Simulation summary

rhombohedral ordered AlAs0.75Sb0.25 in R3m was studied in DFT-HSE06, where its calculated direct gap E_g,dir equals 1.469 eV.
SnSe in P4/nmm was studied in HSEsol, where its calculated direct gap E_g,dir equals 0.581 eV. When SnSe (orthorhombic layered Pmcn, Pnma) is measured, the smallest direct gap is 1.05 eV (300 K, polarised white-light reflection/transmission).
monoclinic Y2SnTe4 (yttrium tin telluride) in Cm was studied in GLLB-SC, where its calculated direct gap E_g,dir equals 1.504 eV.
Within DFT-HSE06, monoclinic BeCuGaSe3 (beryllium copper gallium selenide) in Cc ((001) in-plane biaxial strain of +1%) is found to have a calculated direct gap E_g,dir of 2.057 eV, a strain energy of 1.837 meV atom⁻¹ and a mean biaxial stress (tension positive) of 1.483 GPa.
Within r2SCANh, rhombohedral Al2As2In3Sb3 in R3m (-3% biaxial strain in (0001), no Poisson relaxation) is found to have a calculated direct gap E_g,dir of 0.365 eV.
Within DFT-HSE06, orthorhombic Ba2ZnO3 (barium zinc oxide) in Immm (ε = +2% along [100], all other strain components zero) is found to have a calculated direct gap E_g,dir of 2.158 eV, a harmonic mean of the directional hole effective masses of 1.538 m0, a strain energy of 2.334 meV atom⁻¹ and a uniaxial normal stress (compression negative) of 2.340 GPa.
zircon-type scandium orthovanadate was studied in AM05, where its calculated direct gap E_g,dir equals 2.693 eV. Experiment gives it an optical gap of 3.49 eV (77 K, lowest band of the luminescence excitation spectrum).
Within DFT-HSE06, Cd3Pb4S3Se4 in R3m is found to have a calculated direct gap E_g,dir of 1.224 eV.
Within DFT-r2SCAN, rhombohedral rubidium hexafluoridobromate(V) in R-3m is found to have a calculated direct gap E_g,dir of 4.133 eV.
Within HSE06+D3(BJ), triclinic C10H14O4Pt in P-1 (4 GPa) is found to have a calculated direct gap E_g,dir of 3.489 eV.
Within r2SCAN+D3(BJ), orthorhombic BrOTl in Pmmn (in the TlOCl lattice) is found to have a calculated direct gap E_g,dir of 1.124 eV.
Cs2Li2NiPdSe4 in Pmm2 was studied in DFT-r2SCAN, where its calculated direct gap E_g,dir equals 1.030 eV.
orthorhombic S2Se2Sr5Te in Immm was studied in M05, where its calculated direct gap E_g,dir equals 4.199 eV.
Within sX-LDA, trigonal AsB6NP4 in P3m1 is found to have a calculated direct gap E_g,dir of 0.699 eV.
rhombohedral NaScTi2O6 (sodium scandium titanium oxide) in R3 (in the NaScPb2O6 lattice) was studied in DD-r2SCANH, where its calculated direct gap E_g,dir equals 5.680 eV.
Within GW (G0W0@r2SCAN), antiperovskite Ca3SnO in Pm-3m (+1.5% biaxial strain in the (110) plane, other dimensions held) is found to have a calculated direct gap E_g,dir of 0.795 eV.
C24H15BiF6O8S8 in P-1 was studied in HISS+SOC, where its calculated direct gap E_g,dir equals 0.810 eV.
BiSeI in P21/m was studied in MVS, where its calculated direct gap E_g,dir equals 2.354 eV. Experimentally, BiSeI (Pnma) has a smallest direct gap of 1.39 eV (film, room-temperature photoluminescence peak).
C18H12N4 in P-1 (at 2 GPa) was studied in HSE06+D3, where its calculated direct gap E_g,dir equals 2.117 eV.
Within M05-2X, triclinic C32H30O8S2 in P-1 is found to have a calculated direct gap E_g,dir of 3.311 eV.
orthorhombic ytterbium diiodide in Pnma (in the EuI2 lattice) was studied in PBEsol+SOC (remark: 4f levels left out), where its calculated direct gap E_g,dir equals 3.088 eV.
Within DFT-HSE06, trigonal CaCu2Se2 (calcium copper selenide) in P-3m1 is found to have a calculated direct gap E_g,dir of 1.869 eV and a harmonic mean of the directional hole effective masses of 0.326 m0.
Within DD-RSH-CAM, monoclinic C4H10N2S4 in P21/c (shear strain of +1.5% between the [010] and [001] directions) is found to have a calculated direct gap E_g,dir of 2.842 eV.
orthorhombic IMgPZn in Pmm2 was studied in WC, where its calculated direct gap E_g,dir equals 1.954 eV.